Pb5Ge3O11 (P-6): calculated and measured properties

### Volume
| source | value | notes |
|---|---|---|
| experiment | 16.79 Å³/atom | diffraction |
| DFT-r2SCAN | 17.06 Å³/atom | calculated |